r²SCAN run on Mg₃Ta₂Al₁₈ (Fd-3m, #227), (1 1 0)-oriented surface, terminated by Mg₂Al₀.₅ (out of Mg₂TaAl₄), with 3 Al beneath and, on the other side, terminated by TaAl₃.₅ (out of Mg₂TaAl₄), with 3 Al beneath finished: surface energy averaged over both terminations = 1.38 J m-2, mean surface stress (fxx + fyy)/2 (tension positive) = 1.0 N/m
r2SCAN+U run on Ba₂YFe₃O₈ (P4/mmm, #123), (1 0 1)-oriented surface, O-terminated, with BaFe beneath, from the bulk band edges finished: electron affinity χ = 2.40 eV
r²SCAN run on HfMnGe (P-62m, #189), (10-10)-oriented surface, Hf-terminated, with Ge beneath finished: work function = 3.71 eV
r²SCAN run on BeAl₂SiN₄ (I-42m, #121), small electron polaron (remark: no self-trapped carrier was found) finished: polaron binding energy = 0.00 eV
r²SCAN run on Rb₄Au₇Sn₂ (R-3m, #166), (01-12)-oriented surface, Au-terminated, with 2 Rb beneath finished: surface energy γ = 0.38 J m-2
r2SCAN with HSE06 band edges run on CaSi(BO3)2 (R-3), B vacancy finished: unpaired electron number in the q = +3 state = 2, unpaired electron number in the q = +2 state = 1, unpaired electron number in the q = +1 state = 0.00, unpaired electron number in the q = -1 state = 2, unpaired electron number in the q = -2 state = 1, unpaired electron number in the q = -3 state = 0.00
r2SCAN+rVV10 run on Sb2S3 (P21/m) finished: calculated bandgap energy = 1.07 eV; vs observed: Sb2S3 (orthorhombic stibnite, Pnma): band gap 1.7 eV (single crystal, optical absorption)
r²SCAN run on MgNb₃O₈ (Cm, #8), (0 1 0)-oriented surface, terminated by a half-occupied layer of MgNb₃O₈, with MgNb₃O₈ beneath, from the bulk band edges finished: electron affinity χ = 3.65 eV
r2SCAN+rVV10 run on CuAlCOCl4 (P-1), (001) surface, ending in 2 Cl over CuAlCO, from the bulk band edges finished: electron affinity χ = 2.77 eV
r2SCAN+rVV10 with HSE06 band edges run on Zn3In2Se6 (R3), Se on Zn's site, in the growth that favours it most (remark: further charges may be stable) finished: formation energy E_f of the defect with charge +2 for a Fermi level at the top of the valence band = 0.81 eV, formation energy E_f of the defect with charge +1 for a Fermi level at the top of the valence band = 0.91 eV, formation energy E_f of the defect with charge 0 for a Fermi level at the top of the valence band = 1.35 eV, formation energy E_f of the defect with charge -1 for a Fermi level at the top of the valence band = 2.90 eV, formation energy E_f of the defect with charge -2 for a Fermi level at the top of the valence band = 4.45 eV
r²SCAN run on NpRu₂ (Fd-3m, #227), (1 0 0)-oriented surface, terminated by a half-occupied layer of Np, with 2 Ru beneath finished: half the trace of the surface stress tensor (tensile positive) = 2.0 N/m
HSE06 run on SrYF₅ (C2/c, #15), Hf atom occupying an Y lattice site (HfY) finished: (0/+) charge transition level above the VBM = 7.88 eV, (0/+) charge transition level below the CBM = 1.60 eV, (-/0) charge transition level above the VBM = 9.25 eV, (-/0) charge transition level below the CBM = 0.24 eV
r²SCAN run on Cu₃Sn (P6₃/mmc, #194), dilute limit of Ca doping (remark: it replaces Sn) finished: dissolution enthalpy under solute-saturated conditions = 1.55 eV, ΔV = 9.3 Å³ per solute atom
r2SCAN with HSE06 band edges run on Nd(SO4)(OH) (P21/c), O vacancy, site 4e at 0.3 0.67 0.44, in the growth that favours it most finished: E_form (EF at midgap) = 0.56 eV
DD-RSH-CAM run on tetragonal BaTiO₃, Cu atom occupying a Ba lattice site (CuBa) (remark: By its imaginary polar vibration the perfect crystal would distort at 0 K, and these numbers are for the undistorted form) finished: 0–0 transition energy for electron capture starting from charge state +1 = 3.65 eV, lattice relaxation energy for electron capture by the +1 charge state = 1.40 eV, ⟨ħω⟩ (e⁻ capture, initial q = +1) = 77 meV, lower bound on the electron–phonon coupling strength (Huang–Rhys S) for electron capture at defect charge +1 = 18.1, classical electron capture barrier for charge state +1 = 0.90 eV, PL peak position for radiative electron capture by the +1 charge state = 2.25 eV
r2SCAN with HSE06 band edges run on BaMgO₂ (P4/nmm, #129), interstitial Mg (Mgᵢ), in the growth that favours it most (remark: further charges may be stable) finished: formation energy E_f of the defect with charge +2 for a Fermi level at the top of the valence band = -3.98 eV, formation energy E_f of the defect with charge +1 for a Fermi level at the top of the valence band = 0.14 eV, formation energy E_f of the defect with charge 0 for a Fermi level at the top of the valence band = 4.31 eV
r2SCAN+rVV10 with HSE06 band edges run on dehydroxylated pyrophyllite (Al2Si4O11) (P-1), N on O's site, site 2i at 0.4 0.18 0.63, in the growth that favours it most finished: E_form (EF at midgap) = 1.70 eV
r2SCAN with HSE06 band edges run on Sr2Bi2O7 (Imma), F on O's site, site 8h at 0 0.09 0.27, in equilibrium with the phases into which the crystal would decompose (remark: further charges may be stable) finished: E_form (EF at midgap) = -0.54 eV
r²SCAN run on Sc₂RuInC (P4/mmm, #123), (1 0 0)-oriented surface, ScRuC-terminated, with ScIn beneath finished: work function = 3.56 eV
r²SCAN run on NbO (Pm-3m), (100) surface, ending in Nb2O over NbO2 finished: work function = 3.22 eV
r2SCAN with HSE06 band edges run on α-P₃N₅ (C2/c, #15), C atom occupying a N lattice site (CN), site 8f at 0.14 0.36 0.9, in equilibrium with the phases into which the crystal would decompose finished: E_form (EF at midgap) = 1.10 eV
r²SCAN run on HoCuPb (P6₃mc, #186), (0001)-oriented surface, terminated by a half-occupied layer of Ho, with Cu beneath and, on the other side, terminated by a half-occupied layer of Ho, with Pb beneath finished: surface energy averaged over both terminations = 1.40 J m-2, mean surface stress (fxx + fyy)/2 (tension positive) = 0.1 N/m
r²SCAN run on LiHSeO₃ (P2₁2₁2₁, #19), (0 1 0)-oriented surface, O-terminated, with O and LiH beneath finished: perpendicular relaxation of the outermost oxygen atoms away from the slab's central plane = -1.28 Å
r2SCAN+rVV10 with HSE06 band edges run on GeSb₂Te₄ (R3m, #160), Pm atom occupying a Sb lattice site (PmSb), site 3a at 0 0 0.57, in the growth that favours it most finished: E_form (EF at midgap) = 0.95 eV
r²SCAN run on Hf2Co12P7 (P-6) finished: formation energy = -0.70 eV/atom
HSE06 run on La₂FeAlO₆ (R-3, #148), (11-20)-oriented surface, O-terminated, with O and O beneath, from the bulk band edges finished: VBM depth below vacuum = 6.94 eV
r2SCAN with HSE06 band edges run on MgGeN₂ (Cm, #8), interstitial N (Nᵢ) finished: 0–0 transition energy for electron capture starting from charge state 0 = 0.82 eV, lattice relaxation energy for electron capture by the 0 charge state = 0.68 eV, ⟨ħω⟩ (e⁻ capture, initial q = 0) = 93 meV, lower bound on the electron–phonon coupling strength (Huang–Rhys S) for electron capture at defect charge 0 = 7.3, classical electron capture barrier for charge state 0 = 0.01 eV
r²SCAN run on CuAuSn (I4/mmm, #139), (1 1 0)-oriented surface, AuSn-terminated, with Cu beneath finished: work function = 4.44 eV
HSE06 run on ZnMn3O7 (R-3), (01-15) surface, ending in O over O, Zn, O (out of MnO2), MnO (out of MnO2), Mn, O and MnO, from the bulk band edges finished: VBM depth below vacuum = 8.68 eV
r²SCAN run on CuB₂S₄O₁₆ (P-1, #2), neutral S-site vacancy (VS), site 2i at 0.09 0.42 0.75, S-rich finished: unrelaxed defect formation energy = 13.32 eV, ΔM_net = -2 μB
HSE06 run on Sr5Ga6O14 (P21/c), (010) surface, ending in half a plane of Sr2Ga2O4 over O, from the bulk band edges finished: electron affinity χ = 1.85 eV
r²SCAN run on Tb₂RuB₆ (Pbam, #55), (0 4 1)-oriented surface, B-terminated, with 2 B beneath finished: half the trace of the surface stress tensor (tensile positive) = 2.8 N/m